DFT results

Experimentally, unstrained BaBr2 (Pnma) has a volume of 33.90 Å³/atom (diffraction). Within TM, hexagonal BaBr2 (space group P-62m) (+1.5% uniaxial strain along [1-100]) is found to have an average volume per atom of 33.4 Å^3/atom.